DFT results

When WN (P-6m2) is measured, the volume is 10.23 Å³/atom (diffraction). Within PET-MAD-S 1.6 (machine-learned potential), δ-tungsten mononitride (No. 187) is found to have a volume of 10.1 Å³/atom.
Cd2Zn3S3Te2 (R3m) was studied in r2SCAN+D3(BJ)-ATM, where its calculated widest gap near the Fermi level equals 0.947 eV and its calculated gap between filled and empty levels equals 0.947 eV.